formula, space group, system, theory, remark, total magnetic moment per atom [Bohr magnetons per atom], expt.
CaCoOS, Cmc21, -, r2SCAN meta-GGA, -, 0.00, -
Fe3Ag5CoNi, Pm, -, TM, -, 1.10, -
GdCu2, Imma, (001) in-plane biaxial strain of +3%, HSE06 hybrid DFT, -, 2.47, -
YNi3B2, P6/mmm, lattice parameters set to YRh3B2 values, r2SCAN meta-GGA, -, 0.00, -
Mn3Sn, Pm-3n, -, r²SCAN+rVV10, not the ground state, 2.82, -
CuAl2-type iron distannide, -, "[100], [001] shear strain component = +4.5%", r2SCAN meta-GGA, -, 0.60, -
OsReO6, -, free-standing 2D crystal, DFT-LDA, -, 0.12, -
rock-salt plutonium monoantimonide, -, (001) in-plane biaxial strain of +2.25%, r2SCAN meta-GGA, -, 2.50, unstrained PuSb (Fm-3m): net moment = 0.335 μB/atom (by magnetisation measurements)
Ca2Co2CuO5, Amm2, (001) in-plane biaxial strain of +2%, DFT-LDA, doubtful: the result may owe much to the strain of another method's geometry, 0.42, -
Ta2Fe3Al, P4/mmm, -, optB88-vdW, -, 0.16, -
TiMnAs, P-62m, -, r2SCAN meta-GGA, doubtful, 0.76, -
CrSiO3, Pmma, spin-parallel state, r²SCAN+rVV10, -, 0.80, -